{"formula": "ZnCN2", "sg": "P3121", "xc": "r2SCAN+rVV10", "mean atomic volume [Å³ per atom]": 13.9, "lab value": "ZnCN2 (I-42d): volume 13.16 Å³/atom (293 K, diffraction)"}
{"formula": "KLaCo4P4", "sg": "P4/mmm", "xc": "r2SCAN", "remark": "the magnetic order is undecided", "highest magnetic moment on any atom [Bohr magnetons]": 0.56, "spontaneous magnetization [T]": 0.00, "Fermi-level spin polarization magnitude [%]": 0.0, "ferromagnetic stabilization energy relative to the lowest competing magnetic order [meV per magnetic atom]": -0.5}
{"formula": "AlB2Mn6", "sg": "I4/mcm", "xc": "r2SCAN", "theoretical density [g/cm^3]": 6.34, "energy relative to competing phases [meV per atom]": 176, "E_coh [eV atom⁻¹]": 4.03, "Fermi-level density of states [per eV per atom]": 0.39}
{"formula": "C9Cl3N3", "sg": "C2", "xc": "r2SCAN+D4", "net spin moment [μB per atom]": 0.00}
{"formula": "NNiTi", "sg": "P4/nmm", "xc": "r2SCAN", "highest magnetic moment on any atom [Bohr magnetons]": 0.48, "spontaneous magnetization [T]": 0.00, "Fermi-level spin polarization magnitude [%]": 0.0, "ferromagnetic stabilization energy relative to the lowest competing magnetic order [meV per magnetic atom]": -10}
{"formula": "Cl6LiRb2V", "sg": "R-3m", "xc": "r2SCAN+U", "remark": "the magnetic order is undecided", "highest magnetic moment on any atom [Bohr magnetons]": 1.76, "spontaneous magnetization [T]": 0.09, "ferromagnetic stabilization energy relative to the lowest competing magnetic order [meV per magnetic atom]": 0.0}
{"formula": "N2RuSr2", "sg": "I4/mmm", "case": "compare: mixture", "xc": "RPBE against the same mixture", "E_RPBE(compound) − E_RPBE(competing-phase mixture) [meV per atom]": 40}
{"formula": "Cl6CsW", "sg": "C2/c", "xc": "r2SCAN+U+rVV10", "calculated E_g [eV]": 1.33}
{"formula": "PdS3Si", "sg": "C2/m", "xc": "optB86b-vdW", "net spin moment [μB per atom]": 0.00}
{"formula": "PdBi2", "sg": "I4/mmm", "case": "compare: structure", "xc": "LDA against the same structure", "total energy in the local density approximation minus that of the lower structure in the attempt's report [meV per atom]": 52}
{"formula": "H3O3Tm", "sg": "P1", "xc": "optB86b-vdW", "theoretical density [g/cm^3]": 5.54, "lab value": "H3O3Tm (P63/m): density 6.28 g/cm³"}
{"formula": "AsF6Li", "sg": "R-3m", "xc": "r2SCAN", "net spin moment [μB per atom]": 0.00}
{"formula": "NaMgPO4·H2O", "sg": "Pmn21", "xc": "r2SCAN", "ε_elec from r2SCAN": 2.42}
{"formula": "LiBe2BO4", "sg": "Pmn21", "xc": "r2SCAN", "ΔE_f [eV atom⁻¹]": -2.76}
{"formula": "LaLuO3", "sg": "P21/m", "xc": "HSE06", "calculated E_g [eV]": 5.48, "lab value": "LaLuO3 (Pnma): optical gap 5.6 eV (at an unstated temperature, on a single crystal)"}
{"formula": "Mg2N8VZr4", "sg": "I4/mmm", "xc": "r2SCAN", "mean atomic volume [Å³ per atom]": 11.7}
{"formula": "C2V2Zr", "sg": "P21212", "xc": "PBE", "shear modulus G [GPa]": 110, "Young's modulus of elasticity [GPa]": 283}
{"formula": "AlS4V2", "sg": "I-4m2", "xc": "r2SCAN", "theoretical density [g/cm^3]": 3.36, "energy relative to competing phases [meV per atom]": 4, "E_coh [eV atom⁻¹]": 4.82}
{"formula": "CaLi2Pb", "sg": "Fm-3m", "xc": "PBE", "theoretical density [g/cm^3]": 4.96, "energy relative to competing phases [meV per atom]": -34, "E_coh [eV atom⁻¹]": 2.44, "Fermi-level density of states [per eV per atom]": 0.06}
{"formula": "BaFeNS", "sg": "Cmcm", "xc": "r2SCAN+rVV10", "net spin moment [μB per atom]": 0.00}
{"formula": "Ni2Re2Tc", "sg": "Cmcm", "xc": "r2SCAN+rVV10", "ΔE_f [eV atom⁻¹]": -0.04}
{"formula": "LiMnPdSn", "sg": "F-43m", "xc": "PBE", "mean atomic volume [Å³ per atom]": 16.1}
{"formula": "C6Fr2LiN6Os", "sg": "Fm-3m", "xc": "r2SCAN+rVV10", "theoretical density [g/cm^3]": 4.37, "energy relative to competing phases [meV per atom]": 93}
{"formula": "Al2BiNaO6", "sg": "R3", "xc": "r2SCAN", "mean atomic volume [Å³ per atom]": 10.6}
{"formula": "GaTi2", "sg": "P63/mmc", "xc": "r2SCAN", "ΔE_f [eV atom⁻¹]": -0.33}
{"formula": "LaH(CN2)", "sg": "Cmcm", "xc": "r2SCAN+rVV10", "calculated min. direct gap [eV]": 3.45}
{"formula": "Br2O5Sb4", "sg": "P21/c", "xc": "r2SCAN+rVV10", "theoretical density [g/cm^3]": 5.34, "energy relative to competing phases [meV per atom]": -9, "E_coh [eV atom⁻¹]": 3.88}
{"formula": "FeO6PtSr2", "sg": "P4mm", "xc": "r2SCAN+U", "highest magnetic moment on any atom [Bohr magnetons]": 3.75, "spontaneous magnetization [T]": 0.00, "Fermi-level spin polarization magnitude [%]": 0.0, "ferromagnetic stabilization energy relative to the lowest competing magnetic order [meV per magnetic atom]": -8.2}
{"formula": "MnVO4", "sg": "C2/m", "xc": "r2SCAN+U+rVV10", "theoretical density [g/cm^3]": 3.96, "energy relative to competing phases [meV per atom]": 25}
{"formula": "MgNiZn", "sg": "Imma", "xc": "r2SCAN", "mean atomic volume [Å³ per atom]": 14.2}
{"formula": "SrCo2BeSi", "sg": "I4mm", "xc": "r2SCAN", "ΔE_f [eV atom⁻¹]": -0.15}
{"formula": "K2Fe2O3Se", "sg": "C2", "xc": "r2SCAN", "highest magnetic moment on any atom [Bohr magnetons]": 3.39, "spontaneous magnetization [T]": 0.00, "ferromagnetic stabilization energy relative to the lowest competing magnetic order [meV per magnetic atom]": -474.4}